Simulation summary

1. hexagonal tungsten disulphide: optB86b-vdW directional harmonic mean hole mass ⟨1/mh*⟩⁻¹ 0.711 m_0, shear modulus (VRH average) 43.00 GPa, Young's modulus E in the Hill approximation 103.9 GPa, elastic stiffness c11 245.2 GPa, elastic stiffness c12 54.61 GPa; vs measured: WS2 (P63/mmc): Young's modulus = 302.4 GPa (monolayer); WS2 (single layer, P63/mmc): hole mass = 0.39 m_e (monolayer, film, 300 K, parabolic fit of ARPES bands)
2. hcp Sr [P63/mmc]: AM05 mean density of states in a window of roughly ±0.2 eV centred on EF 1.522 states/eV per atom, shear modulus (VRH average) 6.74 GPa, Young's modulus E in the Hill approximation 16.97 GPa, energy relative to fcc 9.48 meV/atom, ν_VRH 0.259, polycrystalline longitudinal elastic wave velocity vl 2.769 km s⁻¹; vs measured: Sr (fcc, Fm-3m): Young's modulus = 16 GPa; Sr (α (A1), Fm-3m): shear modulus = 6.03 GPa (298 K), Poisson's ratio = 0.28 (298 K); Sr (α (Cu type, fcc), Fm-3m): longitudinal speed of sound = 2780 m/s